Simulation summary

formula; space group; system; theory; remark; result; measured
trigonal BaFe2O6; No. 162; -; WC; "not the ground state; doubtful: it includes the strain energy of another functional's geometry"; heat of formation -1.56 eV atom⁻¹; -
R-Nb2O5; -; -; HISS+SOC; -; computed band gap Eg 4.28 eV; Nb2O5 (amorphous): band gap = 3.4 eV
tetragonal TiHfCN; No. 119; -; HISS; -; volume per atom 10.9 Å³ per atom; -
tetragonal NbIr2Cu; No. 123; -; OFR2; -; volume per atom 14.2 Å³ per atom; -
tetragonal Cs3AuBr2; No. 139; -; MACE-MPA-0 (machine-learned potential); -; lowest ω_opt(Γ) (< 0 if imaginary) 17.82 cm⁻¹; -
tetragonal BaLa3Pd; No. 107; -; PBEsol; -; lowest ω_opt(Γ) (< 0 if imaginary) -44.07 cm⁻¹; -
tetragonal BaCuSn2Ge; No. 107; -; HSE06; -; computed band gap Eg 0.00 eV; -
MoAl; Pm-3m; -; LDA; without LO-TO splitting; maximum zone-center phonon frequency (no LO-TO splitting) 329 cm⁻¹; -
orthorhombic Al2PAs; No. 26; uniaxial [100] strain of +1.5%, laterally clamped; HSE06; -; computed band gap Eg 2.37 eV; -
trigonal Cr6S; No. 162; -; HSE06; -; "elastic stiffness constant C33 283.7 GPa; elastic stiffness constant C44 95.00 GPa; Poisson's ratio νH in the Hill approximation 0.408; longitudinal wave speed cL in a polycrystal 6.591 km s⁻¹; polycrystalline shear wave velocity 2.600 km s⁻¹; elastic Debye temperature θD 385.3 K"; -
rhombohedral NbGaCl6; No. 148; -; PBEsol; -; lowest ω_opt(Γ) (< 0 if imaginary) 37.03 cm⁻¹; -
rhombohedral Mg2HgZn2Se5; No. 160; -; HSE06; -; computed direct band gap 1.482 eV; -
monoclinic K4Pd2SO5; No. 8; -; HSE06; -; highest zone-center phonon frequency of the computed cell 537.4 cm⁻¹; -
zinc-blende BAs; -; P = 12 GPa; PBEsol; -; ε(0) 9.8; -
orthorhombic GeO2; No. 33; -; PBEsol; -; "lowest ω_opt(Γ) (< 0 if imaginary) 85.05 cm⁻¹; average ε∞ 2.884; zero-frequency electronic refractive index (directional average) 1.698"; "GeO2 (P42/mnm): electronic permittivity = 4.1 (in the basal plane); GeO2 (quartz, P3121): refractive index = 1.735"
rhombohedral Ru2Rh; No. 155; -; r2SCAN; -; "density of states within about 0.2 eV of the Fermi energy 0.829 states/eV per atom; orientationally averaged unscreened plasma frequency 6.406 eV; unscreened plasma energy in the basal plane 6.236 eV; intraband plasma energy for polarisation parallel to the c axis 6.735 eV; mean ρ0 × λ over crystal directions 6.871 10⁻¹⁶ Ω m²; ρλ perpendicular to the c-axis 7.441 10⁻¹⁶ Ω m²"; -
InB3P2As2; Amm2; -; PBEsol; -; heat of formation 0.18 eV atom⁻¹; -
ordered chalcopyrite ZnSnP2; -; under uniaxial strain of -0.8% in the [001] direction; LDA; -; volume per atom 21.6 Å³ per atom; -
tetragonal LaBiO4; No. 88; -; MS-B86bl; -; computed direct band gap 1.462 eV; -
cubic La3SnO; No. 221; -; OFR2; -; volume per atom 25.1 Å³ per atom; -
trigonal RbCdYBr6; No. 149; -; PET-OMAD-S (machine-learned potential); -; "G_VRH 4.02 GPa; Young's modulus (Voigt–Reuss–Hill average) 10.74 GPa; elastic stiffness constant C11 25.24 GPa; elastic stiffness constant C12 12.79 GPa; elastic stiffness constant C13 9.90 GPa; elastic stiffness constant C33 8.38 GPa"; -
HgScOSe; C2/m; -; r2SCAN; -; bulk elastic modulus 46 GPa; -
tetragonal CuFeSe2; No. 115; same cell size and shape as MnFeSe2; LDA; -; "density of states within about 0.2 eV of the Fermi energy 0.836 states/eV per atom; Fermi velocity averaged over the Fermi surface 2.341 10⁵ m/s; spin polarization P close to the Fermi level -16.18 %; largest atomic spin magnetic moment 2.404 Bohr magnetons"; -
CsRbSn2O3; R-3m; at 3 GPa; SevenNet-l3i5 (machine-learned potential); -; volume per atom 23.4 Å³ per atom; -